Q: What does GGA-PBEsol give for CdTiO3 (I4/mcm)?
A: The orientationally averaged effective hole mass (harmonic average) is 1.806 m_0.

Task: estimate the r2SCAN+D3(BJ) result for C2H12Ga2N2 (No. 14) (1 GPa) (remark: doubtful).
Answer: orientationally averaged effective hole mass (harmonic average) 2.523 m_0

In the lab, WS2 (single-layer 2H, P63/mmc) shows a hole mass of 0.45 m_e (monolayer, doped, 85 K, ARPES).
Q: What does r2SCAN+D3(BJ) give for WS2 (P-6m2)?
A: The orientationally averaged effective hole mass (harmonic average) is 0.854 m_0.

Task: estimate the rVV10 result for C7H7NO3Te (No. 2).
Answer: orientationally averaged effective hole mass (harmonic average) 2.177 m_0, isotropic shear modulus μ (Hill approximation) 4.39 GPa, modulus of elasticity (Hill average) 12.06 GPa and Hill-averaged Poisson ratio 0.374

Q: What does r2SCAN+rVV10 give for CdPb4SeTe4 (No. 44) (remark: doubtful)?
A: The orientationally averaged effective hole mass (harmonic average) is 0.179 m_0.

Task: estimate the r2SCAN+rVV10 result for CI2La2 (No. 164).
Answer: orientationally averaged effective hole mass (harmonic average) 1.651 m_0

Q: What does r2SCAN+D3(BJ) give for CO2 (Pbcn) (at 4.5 GPa) (remark: doubtful)?
A: The orientationally averaged effective hole mass (harmonic average) is 2.171 m_0.

Task: estimate the HSE result for Rb4KNaLi2Te4 (I-42m) (remark: doubtful).
Answer: orientationally averaged effective hole mass (harmonic average) 1.171 m_0